GeNi2PtSi2 (Pmm2)
functional: DFT-PBE
atomic volume: 13.5 Å^3/atom

CoPdSi4 (R-3m), -3% [0001] uniaxial strain, lateral dimensions fixed
functional: DFT-r2SCAN
remark: doubtful: the average over energy may be far from the value at the Fermi level itself, and can even change the other way
electronic density of states near the Fermi level (within about 0.4 eV): 0.194 states/eV per atom

Ag2CuNi3 (P3m1)
functional: PET-OMat-S (machine-learned potential)
formation energy per atom: 0.21 eV per atom

Ag3LiO2 (Ibam), +2% (001) biaxial strain, out-of-plane dimension fixed
functional: DFT-PBE
CBM effective mass: 1.17 m₀

AlGa3P4 (Cm), biaxial ε∥ = -2%, (010) plane
functional: DFT-r2SCAN
CBM effective mass: 0.37 m₀

WMo3S8 (P-6m2), +2% biaxial strain in the (0001) plane, other dimensions held
functional: GFN1-xTB (tight binding)
remark: doubtful: it relaxed to a cell whose proportions differ from the given one's by over 8%
CBM effective mass: 0.81 m₀

BaCrO2 (P4/mmm), -2% biaxial strain in the (001) plane
functional: PET-OMat-S (machine-learned potential)
atomic volume: 15.9 Å^3/atom

osmium sesquisilicide (Pbcn), biaxial ε∥ = +3%, (001) plane
functional: PBE0@PBE
calculated lowest direct band-gap energy E_dir: 2.561 eV
observed: unstrained Os2Si3 (orthorhombic, Pbcn): band gap = 2.3 eV

EuMg (Pm-3m), uniaxial strain ε = -2% along [001]
functional: DFT-PBE
atomic volume: 31.8 Å^3/atom

Au3La2Sb (Pmm2), biaxial ε∥ = +0.5%, (001) plane
functional: PET-MAD-S 1.6 (machine-learned potential)
atomic volume: 25.7 Å^3/atom

zinc-blende GaAs (F-43m)
functional: GW (G0W0@PBE)
calculated lowest direct band-gap energy E_dir: 0.948 eV
observed: band gap = 1.42 eV (zincblende, 300 K, spectroscopic ellipsometry)

spinel CdSe4Y2, strained +0.75% in shear between [110] and [001]
functional: GLLB-SC
hole effective mass (harmonic mean over directions): 0.453 m₀